First-principles data

Task: estimate the GLLB-SC result for matlockite (PbFCl) (-4.5% strain along [001], no Poisson relaxation).
Answer: calculated band-gap energy 5.81 eV
Experiment gives unstrained PbFCl (P4/nmm) a band gap of 5.2 eV (single crystal, reflection spectroscopy).

Q: What does HSE06+D3(BJ) give for CsHgF3 (cesium mercury fluoride) [Pm-3m, No. 221] (in the CsPbF3 lattice)?
A: The calculated band-gap energy is 2.34 eV.